Simulation summary

Mn₂NiSn [F4̄3m] by DFT (r2SCAN) => largest local moment 3.85 Bohr magnetons, Js 0.06 T, Fermi-level spin polarization magnitude 4 %, lowest energy among non-FM spin configurations, referenced to FM -234 meV per magnetic atom [experiment: Mn2NiSn (alloy, Fm-3m): saturation moment per atom = 0.7 μB (3 K, SQUID M(H) extrapolated from 7 T to zero field)]
full-Heusler Co₂MnSi by DFT (r2SCAN) => largest local moment 3.08 Bohr magnetons, Js 1.34 T, Fermi-level spin polarization magnitude 100 %, lowest energy among non-FM spin configurations, referenced to FM 182 meV per magnetic atom [experiment: ordered moment = 3.6 μB (L21, for Mn), saturation magnetisation = 1.256 T (L21)]
RbMnCl3 [Pm-3m] by r²SCAN+U => lattice mismatch strain with Ni(001) for the best simple match that retains symmetry 3.0 %
As₂Co₂La [I4/mmm] by DFT (r2SCAN) => cell volume per atom 17 Å³/atom [experiment: volume = 17.21 Å³/atom (298 K, diffraction)]
SrMnFeAs2 [P-3m1] by DFT (r2SCAN) => largest local moment 3.85 Bohr magnetons, Js 0.00 T, lowest energy among non-FM spin configurations, referenced to FM -242 meV per magnetic atom
Be₃Co₁₃Mn₂Si₂ [I4/mmm] by DFT-PBE => cell volume per atom 10 Å³/atom
BNi₄Sc [P6/mmm], partner: Ru(0001) by DFT (r2SCAN) => work of adhesion at the interface with Ru(0001) calculated with the r2SCAN functional 4.80 J/m²
AsMnOY [P4/nmm] by r²SCAN+rVV10 => largest local moment 3.93 Bohr magnetons, Js 0.00 T, lowest energy among non-FM spin configurations, referenced to FM -447 meV per magnetic atom
MoMnP [Pnma] by DFT (r2SCAN) => total magnetic moment per atom 0.0 μB/atom
AlBa₂F₇ [P4/nmm] by DFT (r2SCAN) => total magnetic moment per atom 0.0 μB/atom
BiCaK [P4/nmm] by DFT (r2SCAN) => cell volume per atom 41 Å³/atom
BrCY₂ [P6₃/mmc] by DFT (r2SCAN) => E_form -1.2 eV per atom
tapiolite-(Mn) (MnO₆Ta₂) by DFT (r2SCAN) => misfit strain for the best symmetry-preserving match to Ni(001) 3.1 %, minimum matching area on Ni(001) within 2% lattice mismatch 175 Å², lattice mismatch strain with Ni(001) for the best simple match that retains symmetry 3.1 %, misfit strain for the best simple lattice match to Ni(001) 3.1 %
Fe₆MnN₂Pt [P4/mmm] by DFT-PBE => largest local moment 2.95 Bohr magnetons, Js 1.91 T, Fermi-level spin polarization magnitude 20 %, lowest energy among non-FM spin configurations, referenced to FM 4 meV per magnetic atom
BiCaCs [P4/nmm] by hybrid DFT (HSE06) => computed energy band gap 1.6 eV
Co₂NiSe₅Zn₂ [P4̄m2] by DFT (r2SCAN) => largest local moment 2.29 Bohr magnetons, Js 0.00 T, Fermi-level spin polarization magnitude 0.0 %, lowest energy among non-FM spin configurations, referenced to FM -125 meV per magnetic atom
F₅K₆MoO₆P [P3m1] by DFT (r2SCAN) => density 2.82 g cm⁻³, energy above the lowest-energy combination of other phases 31 meV atom⁻¹, cohesion energy 4.52 eV per atom
CaCoN [P4₂/mmc] by DFT (r2SCAN) => total magnetic moment per atom 0.0 μB/atom
Li₂O₃Th [Immm] by DFT (r2SCAN) => cell volume per atom 11 Å³/atom
Mn2Ni2CuGa [I4mm] by DFT (r2SCAN) => cell volume per atom 12 Å³/atom
ZnMn2O4 [I41/amd] by DFT (r2SCAN) => E_form -2.0 eV per atom [experiment: formation enthalpy = -1337 kJ/mol (hetaerolite, 298.15 K)]
CuLa₂NiO₅ [P4/mmm] by DFT (r2SCAN) => E_form -2.4 eV per atom
antifluorite Li₂Te by DFT (r2SCAN) => Vox vs. Li 1.79 V, lower limit of the electrochemical stability window vs. Li 0.00 V, first-step Li extraction capacity 379 mAh/g, gravimetric lithium storage capacity in the initial reduction step 0 mAh/g
LiF [Fm-3m] by hybrid DFT (HSE06) => computed direct band gap 11.67 eV [experiment: band gap = 13.6 eV (direct)]